* Au3Pb (Pmmn): DFT (PBE) (remark: doubtful: it relaxed to a cell whose proportions differ from the given one's by over 8%) volume 21.6 Å³/atom
* LaTiO3 (P3m1): DFT (PBEsol) density 6.069 g/cm3, mean NN distance 2.148 angstrom, length of lattice vector a 3.627 angstrom, c-axis lattice parameter 5.637 angstrom, ⟨d$_{NN}$⟩ (Ti site, 4-fold coordination) 2.061 angstrom
* rutile ZnF$_2$ (P4$_2$/mnm): DFT (PBE) (remark: doubtful: it relaxed to a cell whose proportions differ from the given one's by over 8%) calculated electronic band gap 3.48 eV; vs measured: band gap 7.0 eV
* Hf3Zr2N5 (R-3m): PET-OMAD-S (machine-learned potential) bulk modulus 255 GPa
* MnInO$_3$ (P6$_3$/mmc), (0001)-plane biaxial strain: -2.4%: PBE+U (remark: not the ground state) volume 11.9 Å³/atom
* Li$_3$AlAs$_2$Mo$_2$O$_{14}$ (P$\bar{1}$), uniaxial strain ∥ [001]: +1.2%: DFT (PBE) volume 11.7 Å³/atom; vs measured: unstrained Li3AlAs2Mo2O14 (P-1): volume 11.31 Å³/atom (298 K, diffraction)
* SiGe$_5$P$_8$ (Pm): DFT (r2SCAN) formation energy from the elements 0.21 eV/atom
* Si5Ge3 (P-43m), -1% biaxial strain in the (110) plane: DFT (PBEsol) strain-induced change in total energy 2.618 meV per atom, average in-plane normal stress (+ tensile, − compressive) -1.955 GPa
* Ta$_2$HfGe$_6$ (C222), -3% biaxial strain parallel to (100), zero out-of-plane strain: DFT (PBEsol) density of states within about 0.2 eV of the Fermi energy 0.230 states/eV per atom, strain-induced change in total energy 43.29 meV per atom, average in-plane normal stress (+ tensile, − compressive) -15.16 GPa
* PbCaS$_2$ (R$\bar{3}$m): DFT (PBE) formation energy from the elements -1.34 eV/atom
* LaScSb2O6 (R3m): DFT (LDA) volume 17.1 Å³/atom
* Ga4PAsSb2 (P1), Cm order with 46% unlike pairs: DFT (LDA) volume 24.3 Å³/atom
* Zr2NiZnAl2 (C2/m), -3% biaxial strain in the (001) plane: PET-OMAD-S (machine-learned potential) strain-induced change in total energy 19.86 meV per atom, average in-plane normal stress (+ tensile, − compressive) -6.726 GPa
* HfGeO$_4$ (Cmmm): DFT (PBEsol) lowest zone-center optical phonon frequency (negative if imaginary) 132.1 cm-1, one-third of the trace of the high-frequency dielectric tensor 4.688, orientationally averaged refractive index in the long-wavelength limit 2.165
* RuMoN$_2$ (P6$_3$/mmc): MACE-MPA-0 (machine-learned potential) formation energy from the elements 0.08 eV/atom
* HfSi3O8 (C2/m): GW (G0W0@PBE) calculated lowest direct bandgap 5.706 eV